Simulation summary

Crystal & Symmetry & Method & G-modulus [GPa] & Modulus of elasticity in tension [GPa] & experiment \\
\hline
Fe$_2$Mn$_4$Li$_3$O$_{12}$ & P$\bar{1}$ & DFT-r2SCAN & 69 & 178 & - \\
PrNi5B2 & Immm & DFT-r2SCAN & 82 & 212 & - \\
Cu$_{13}$Si$_2$ & Cmcm & DFT-r2SCAN & 53 & 145 & - \\
delta′-Ti2N & I41/amd & DFT-r2SCAN & 115 & 289 & - \\
CsPdAs & Immm & DFT-r2SCAN & 14 & 36 & - \\
V$_3$N$_2$ & R$\bar{3}$c & r2SCAN+rVV10 & 139 & 363 & - \\
BiLiGe$_3$Te$_5$ & Cm & DFT-r2SCAN & 16 & 39 & - \\
delta-tungstic oxide & - & DFT-r2SCAN & 43 & 97 & - \\
BiSn$_2$In & Pmmn & r2SCAN+rVV10 & 24 & 64 & - \\
In$_3$CuZr$_5$ & P$\bar{6}$2m & DFT-r2SCAN & 51 & 131 & - \\
Au$_4$Ag & I4/m & r2SCAN+rVV10 & 27 & 77 & - \\
TaTi$_2$Si$_2$ & P4/mbm & DFT-r2SCAN & 118 & 288 & - \\
InNaSb & P$\bar{3}$m1 & DFT-r2SCAN & 17 & 44 & - \\
ZrSiO4 & I41/amd & r2SCAN+rVV10 & 108 & 280 & shear modulus 98.5 GPa (zircon, 293 K, resonant ultrasound spectroscopy), Young's modulus 165 GPa (zircon, ceramic, 298 K) \\
Ti$_3$B$_2$ & P4/mbm & DFT-PBEsol & 127 & 312 & - \\
InCd$_2$AgS$_4$ & Cm & DFT-r2SCAN & 16 & 43 & - \\
AlBeH$_5$ & P2$_1$ & DFT-r2SCAN & 31 & 70 & - \\
P$_2$S$_3$ (diphosphorus trisulfide) & P2$_1$/c & r2SCAN+rVV10 & 13 & 31 & - \\
Sr2NiGe3 & P6/mmm & DFT-r2SCAN & 43 & 104 & - \\
Sc$_3$GeSe$_2$ & C2/m & DFT-r2SCAN & 56 & 137 & - \\
SnPtTe & P2$_1$3 & DFT-r2SCAN & 61 & 154 & - \\
Zn3Ta2O8 & C2/c & r2SCAN+rVV10 & 44 & 120 & - \\
NbTi$_2$C$_2$ & C2/c & DFT-r2SCAN & 128 & 315 & - \\
Zn$_2$IrLi & Fm$\bar{3}$m & DFT-r2SCAN & 46 & 123 & - \\
Ga$_2$Ru & Fddd & DFT-r2SCAN & 100 & 254 & - \\
Cu$_{63}$Re & Fm$\bar{3}$m & DFT-r2SCAN & 57 & 154 & - \\
Mo$_4$Ta$_3$ & I4/mmm & DFT-r2SCAN & 97 & 258 & - \\
SnHgLi$_2$Te$_4$ & I$\bar{4}$2m & r2SCAN+rVV10 & 11 & 29 & - \\
hexagonal InFeO$_3$ & - & DFT-r2SCAN & 74 & 196 & - \\
HoCo2Si2 & I4/mmm & DFT-r2SCAN & 110 & 270 & - \\
Ti$_8$RhAl$_{15}$O$_{40}$ & Cm & DFT-r2SCAN & 97 & 251 & - \\
YMn6Ge6 & P6/mmm & DFT-r2SCAN & 97 & 233 & - \\